crystal  symmetry  method  result  measured
GaInO2  I4/mcm  HSE06+D3  computed smallest direct gap 1.25 eV; computed E_gap with SO coupling 1.21 eV; crystal density 6.19 g/cm³; E_hull (compound itself excluded from the hull) 254 meV/atom  -
SrTiN2  P4/nmm  DFT (r2SCAN)  computed smallest direct gap 1.18 eV  band gap 1.63 eV (polycrystal, optical absorption edge)